Experiment gives TeO2 (Pbca) at ambient pressure a volume of 15.36 Å³/atom (diffraction). We ran HSE06+D3 on beta-TeO2 [Pbca] (at 2 GPa) and found that its volume is 14.7 Å³/atom.